Simulation summary

Rb$_{3}$Se$_{5}$Ta in P6$_{3}$/m
functional: HSE
calculated band gap: 0.00 eV

c-BN
functional: vdW-DF-cx
density: 3.48 g/cm³
energy above competing phases: -1194 meV/atom
lab value: density 3.45 g/cm³ (cubic (borazon), single crystal)

AlAuHf in P6$_{3}$mc, spin-paired calculation
functional: r²SCAN
energy of formation: -0.62 eV per atom

A15 Nb$_{3}$Sn
functional: r²SCAN
bulk modulus: 173 GPa
lab value: bulk modulus 160 GPa (300 K)